{"compound": "Sc3In5", "space_group": "#65", "system": "neutral indium vacancy (site 1 of 3), 32-atom simulation cell", "method": "SCAN+rVV10", "DOS within ~0.4 eV of E_F [states/eV per atom]": 0.608}
{"compound": "Sc3Se", "space_group": "Cmcm", "system": "(001) surface, 8.5 Å film", "method": "hybrid DFT (HSE06)", "calculated band gap [eV]": 0.00}
{"compound": "OsAl", "space_group": "#221", "system": "(110) facet, film thickness 8.5 Å", "method": "hybrid DFT (HSE06)", "remark": "doubtful: it includes the strain energy of another functional's geometry", "E_surf [J m⁻²]": 2.65}
{"compound": "YSc7N8", "space_group": "#123", "system": "carbon atom occupying a nitrogen lattice site (site 3 of 5), dopant: C, 12.5%", "method": "DFT (r2SCAN)", "remark": "doubtful", "total magnetic moment per cell [μ_B]": 0.165, "largest atomic spin magnetic moment [μ_B]": 0.079}
{"compound": "TiVW", "space_group": "#129", "system": "(100) facet, film thickness 10.8 Å", "method": "hybrid DFT (HSE06)", "calculated band gap [eV]": 0.00}
{"compound": "CaCdV2O7", "space_group": "#5", "method": "hybrid DFT (HSE06)", "ΔH_f [eV atom⁻¹]": -2.46}
{"compound": "B1 NbC", "system": "copper atom occupying a niobium lattice site, site fraction 1/16", "method": "DFT (LDA)", "DOS within ~0.4 eV of E_F [states/eV per atom]": 0.414}
{"compound": "A15 Cr", "system": "substitutional lithium (14-fold site), site fraction 1/32", "method": "DFT (PBEsol)", "DOS within ~0.4 eV of E_F [states/eV per atom]": 0.829}
{"compound": "La8PtAs3Te4", "space_group": "#166", "system": "neutral arsenic vacancy, 32-atom simulation cell", "method": "TM", "DOS within ~0.4 eV of E_F [states/eV per atom]": 0.677}
{"compound": "V4C2PS", "space_group": "P-6m2", "system": "neutral V vacancy (site 1 of 2), 32-atom cell", "method": "LAK", "DOS within ~0.4 eV of E_F [states/eV per atom]": 0.500}
{"compound": "BaAuAl2Ge", "space_group": "#107", "method": "PET-MAD-S 1.6 (machine-learned potential)", "Voigt–Reuss–Hill shear modulus [GPa]": 43.22, "Young's modulus E in the Hill approximation [GPa]": 106.2, "C11 [GPa]": 122.8, "C12 [GPa]": 34.38, "C13 [GPa]": 46.04, "C33 [GPa]": 91.80}
{"compound": "ZnAs2", "space_group": "#96", "system": "(001) facet, film thickness 19.3 Å", "method": "PBEsol+D3(BJ)", "remark": "doubtful", "calculated smallest direct gap [eV]": 1.362, "observed": "bulk ZnAs2 (P21/c): band gap 1.05 eV (a direct gap, at an unstated temperature, from exciton absorption spectra)"}